Computed values

Within SCAN+rVV10, Hf_Sc in ScRh2Pt (P4/mmm) (1 in 8) is found to have a DOS within ~0.4 eV of E_F of 0.780 states/eV per atom.
BeZn3S4 (P-43m) was studied in PBEsol, where its average high-frequency dielectric constant equals 5.911, its directionally averaged long-wavelength refractive index equals 2.431 and its optical birefringence (extraordinary minus ordinary) equals 0.000.
Within HSE12, the (110) surface of SrSc4Ni5 (P4/mmm) (6.8 Å film) is found to have a calculated bandgap energy of 0.00 eV.
Within PET-OMat-S (machine-learned potential), PuRh3 (R-3m) is found to have an atomic volume of 16.4 Å3/atom. Measurements on PuRh3 (Pm-3m) find a volume of 16.51 Å³/atom (diffraction).
Ti_Nb in NbW3Mo2C3 (P3m1) (1 in 4) was studied in LDA (remark: doubtful: it includes the strain energy of another functional's geometry), where its substitution energy E_sub equals -0.73 eV.
Within PBEsol, the La2RuCo3 (10-10) surface (P63/mmc) (4.4 Å film) is found to have a γ_surf of 1.21 J m⁻².
Within WC, the (001) surface of Rh2Ni3 (Immm) (6.4 Å film) is found to have a WF of 4.39 eV.
Ta2Pd (P4/nmm) was studied in PET-MAD-S 1.6 (machine-learned potential), where its formation enthalpy equals -0.23 eV per atom.
A neutral Ba-on-Sr antisite in BaSr4Ca4 (I4/mmm) (27-atom cell) was studied in MS-B86bl, where its DOS within ~0.4 eV of E_F equals 1.200 states/eV per atom.
Within HISS, Fe8Al2Si (C2/m) is found to have a calculated bandgap energy of 0.00 eV.
Mg_Tl in TlGaO2 (Ima2) (1 in 8) was studied in r2SCAN+rVV10, where its net magnetic moment of the simulation cell (spin only) equals 1 μB and its maximum spin magnetic moment on a single atom equals 0.089 μB.
Hf_Zr in ScZrF6 (Fm-3m) (1 in 4) was studied in WC, where its DOS within ~0.4 eV of E_F equals 0.540 states/eV per atom.
Within r2SCAN, CsTl2NbTe4 (I-42m) is found to have an atomic volume of 40.7 Å3/atom.
Within vdW-DF-cx, N_O in Rb2BaO2 (C2/m) (1 in 14) (remark: doubtful: it includes the strain energy of another functional's geometry) is found to have a substitution energy E_sub of 5.39 eV.
W_Ti in β-dialuminium titanium pentaoxide (Cmcm) (1 in 6) was studied in PBEsol, where its calculated largest spacing between adjacent energy levels near the Fermi level equals 2.893 eV and its calculated gap between the highest occupied and lowest unoccupied levels equals 0.000 eV.
the InAu2Sb (110) surface (P4/mmm) (11.2 Å film) was studied in PBEsol+D3(BJ) (remark: doubtful), where its WF equals 4.52 eV.
Ti4WGe3 (I4/mcm) was studied in PBEsol, where its atomic volume equals 15.4 Å3/atom.
Within HISS, W8Cr (I4/mmm) is found to have a DOS within ~0.4 eV of E_F of 0.322 states/eV per atom.
Au_Si in Nb3Si2 (P4/mbm) (1 in 12) was studied in vdW-DF-cx (remark: doubtful: it includes the strain energy of another functional's geometry), where its substitution energy E_sub equals 1.38 eV.
O_N (site 2 of 3) in wurtzite-derived Zn3MoN4 (1 in 16) was studied in vdW-DF-cx, where its net magnetic moment of the simulation cell (spin only) equals 0.903 μB and its maximum spin magnetic moment on a single atom equals 0.309 μB.
the titanium(IV) oxide (001) surface (Pnma) (9.0 Å film) was studied in PBEsol, where its γ_surf equals 0.79 J m⁻². When TiO2 (rutile, P42/mnm) is measured, the mean surface energy is 2.2 J/m² (calorimetry).
the CaCu8As4 (101) surface (I4/m) (3.6 Å film) was studied in SevenNet-0 (machine-learned potential), where its γ_surf equals 0.76 J m⁻².
Within TASK, the CaZn2AlSi (100) surface (I-4m2) (10.0 Å film) is found to have a WF of 3.57 eV.
Within rVV10, Pt3Al (I4/mcm) is found to have a DOS within ~0.4 eV of E_F of 0.519 states/eV per atom.
Within PBEsol, Nb7Rh6 (R-3m) is found to have a lowest zone-center optical phonon frequency (negative if imaginary) of 66.26 cm^-1.
V2WRh (P4/mmm) was studied in HSE06, where its DOS within ~0.2 eV of E_F equals 0.874 states/eV per atom.
Within r2SCAN, Ta substituting for Mo in wolframite-type NiMoO4 (P2/c) (1 in 4) (remark: doubtful) is found to have a calculated largest spacing between adjacent energy levels near the Fermi level of 0.925 eV. When undoped NiMoO4 (P2/c) is measured, the band gap is 1.7 eV (polycrystal, 295 K, optical reflectance edge).
Within PBEsol, the (11-20) surface of Ni2Au3CuSn6 (P-31m) (3.6 Å film) is found to have a γ_surf of 0.85 J m⁻².
P_Te in La6IrTe2 (P31m) (1 in 6) was studied in PBEsol, where its substitution energy E_sub equals 0.43 eV.
Within HLE16, the PbRuTeO6 (11-20) surface (P312) (7.9 Å film) is found to have a maximum spin magnetic moment on a single atom of 1.713 μB.
ordered In0.8Al0.2N (I-4m2) was studied in LDA (remark: doubtful: it includes the strain energy of another functional's geometry), where its formation enthalpy equals -0.47 eV per atom.
CuInGa3 (P21/m) was studied in r2SCAN+SOC, where its formation enthalpy equals 0.02 eV per atom.